Simulation summary

We ran DFT-PBEsol on orthorhombic bismuth(III) selenide (uniaxial [010] strain of +1.5%) and found that its volume per atom is 27.6 Å3/atom. When unstrained Bi2Se3 (Pnma) is measured, the volume is 28.11 Å³/atom (diffraction).

We ran mBEEF on Sn2Ge3SSe4 (space group R3m) and found that its hole eff. mass (directional harmonic avg.) is 0.183 m0.

When Ti3VC3N (space group R3m) is calculated with r²SCAN+D3(BJ), the formation energy from the elements is -1.22 eV atom⁻¹.

When Ca5Cd4Sn (space group P4/mmm) is calculated with DFT-PBEsol, the density of states N(E) averaged over approximately EF ± 0.2 eV is 0.625 states/eV per atom.